Compound, Space group, Case, Functional, Remark, Result, measured
Zr4Si4SeS3, I4mm, -, PBEsol, -, polycrystalline shear modulus in the Voigt-Reuss-Hill approximation 85.88 GPa; Young's modulus (Voigt–Reuss–Hill average) 211.4 GPa; frequency of the highest optical mode at Γ in the computed cell 407.0 cm-1; alloy formation enthalpy from the P4/nmm parent compounds ZrSiS and ZrSiSe 9.799 meV per atom; νH 0.231; polycrystalline longitudinal sound velocity 6.795 km/s, -
MnAlSn, "Pnma, orthorhombic", -, r2SCAN, -, calculated energy band gap 0.71 eV, -
Sc4HfZrIn2, "I4/mmm, tetragonal", -, HSE06, -, bulk elastic modulus 77 GPa, -
MgYScAl, "F-43m, cubic", -, LDA, -, second-order elastic constant C44 70.70 GPa; νH 0.242; polycrystalline longitudinal sound velocity 5.824 km/s; polycrystalline transverse sound velocity 3.395 km/s; elastic-constant Debye temperature TD 403.5 K, -
Ba2Ca2SiGeS8, Pm, -, Hartree-Fock, doubtful: it includes the strain energy of another functional's geometry, alloy formation enthalpy from the P21/m parent compounds BaCaGeS4 and BaCaSiS4 0.953 meV per atom, -
In3AlN3Sb, "P3m1, trigonal", -, PET-OMat-S (machine-learned potential), -, polycrystalline shear modulus in the Voigt-Reuss-Hill approximation 28.15 GPa; Young's modulus (Voigt–Reuss–Hill average) 75.71 GPa; second-order elastic constant C11 118.4 GPa; second-order elastic constant C12 68.41 GPa; second-order elastic constant C13 56.75 GPa; second-order elastic constant C33 131.3 GPa, -
CdBe7S5Se3, "P3m1, trigonal", ε_biax = +1.5% in the (0001) plane, SevenNet-0 (machine-learned potential), -, V/N 17.1 Å^3/atom, -
B20 cobalt monosilicide, -, -2.4% [110] uniaxial strain, r2SCAN, -, calculated energy band gap 0.00 eV, -
Ba2GaNbO6, Fm-3m, -, PBEsol, -, polycrystalline shear modulus in the Voigt-Reuss-Hill approximation 89.83 GPa; Young's modulus (Voigt–Reuss–Hill average) 228.4 GPa; second-order elastic constant C11 255.7 GPa; second-order elastic constant C12 122.1 GPa; second-order elastic constant C44 109.5 GPa, -
Rb2In2PbSn, "P4mm, tetragonal", -, PBEsol, doubtful, mean density of states in a window of roughly ±0.2 eV centred on EF 0.200 states/eV per atom, -
Si4GeSn3, Pmm2, -, GFN1-xTB (tight binding), without LO-TO splitting, highest-frequency Γ mode without LO–TO splitting 476 cm-1, -
CaSnSSe, "Pmm2, orthorhombic", constrained to the SrSnSSe lattice, HSE06, -, calculated minimum direct energy gap 0.727 eV, -
1T-titanium(IV) selenide, "P-3m1, trigonal", -, LDA, -, calculated energy band gap 0.00 eV, "band gap = 0.08 eV (1T, normal (undistorted) phase, single crystal, ARPES)"
Be3ZnSe4, "P-43m, cubic", at a pressure of 4 GPa, LDA, -, calculated energy band gap 2.40 eV, -
TaTiN2, Cmc21, -, PBEsol, -, enthalpy of formation -1.46 eV/atom, -
beta-strontium carbodiimide, "R-3m, rhombohedral", at a pressure of 4 GPa, TPSS, -, V/N 16.4 Å^3/atom, "SrCN2 (R-3m) at ambient pressure: volume = 17.12 Å³/atom (293 K, diffraction)"